DFT results

elpasolite Cs₂AgBiCl₆ was studied in vdW-DF2, where its theoretical least direct gap equals 2.74 eV.
Within r²SCANh, orthorhombic Cs₂HgSe₂ [Pbam] (using the r2SCAN-rVV10 relaxed structure) is found to have a theoretical least direct gap of 2.91 eV. In the lab, it shows an optical gap of 3.0 eV (at an unstated temperature, by diffuse reflectance, on a powder).
Within vdW-DF-cx, CrSb2 [Pnnm] is found to have a lattice constant a of 5.983 Å, a lattice constant b of 6.826 Å and a lattice constant c of 3.265 Å. Experiment gives it a = 6.025, b = 6.871 Å (marcasite, X-ray diffraction, on the paper's own axes).
hcp Cd was studied in MS2, where its elastic constant C33 equals 55.1 GPa, its elastic constant C44 equals 21.2 GPa and its elastic constant C66 equals 45.3 GPa. When Cd (P63/mmc) is measured, the C33 is 51 GPa (hexagonal, single crystal, 298 K, adiabatic), the C44 is 18.5 GPa (hexagonal, single crystal, 293 K, isothermal) and the C66 is 37.74 GPa (single crystal, 300 K).
trigonal BaCu₂GeS₄ [P3₁21] was studied in GGA-PBEsol, where its volume equals 20.9 Å³/atom. In the lab, BaCu2GeS4 (P31) shows a volume of 21.65 Å³/atom (diffraction).
tetragonal K₂ZnSn₂Se₆ [P4/ncc] was studied in r²SCAN0, where its formation energy equals -0.93 eV/atom.
Within BLYP, orthorhombic YAlO₃ [Pnma] is found to have an elastic constant C33 of 343 GPa, an elastic constant C44 of 126 GPa and an elastic constant C66 of 149 GPa.
Within LAK, monoclinic Ba₆BiB₃S₁₂ [P2₁/c] is found to have a formation energy of -1.65 eV/atom.
chiolite (Na₅Al₃F₁₄) was studied in HSE06+D3, where its lattice constant a equals 6.937 Å and its lattice constant c equals 10.304 Å. Experimentally, it has a = 7, c = 10.39 Å (chiolite, powder, 298 K, X-ray diffraction).
Within vdW-DF2, CdSc₂S₄ thiospinel is found to have a volume of 23.9 Å³/atom.
Within rVV10, alpha-Zn3P2 [P42/nmc] is found to have a volume of 19.3 Å³/atom. As measured, it has a volume of 18.59 Å³/atom (diffraction).
pyrochlore Y₂Ti₂O₇ was studied in vdW-DF-cx, where its lattice constant a equals 10.070 Å. Measurements on it find a = 10.097 Å (303 K, powder XRD).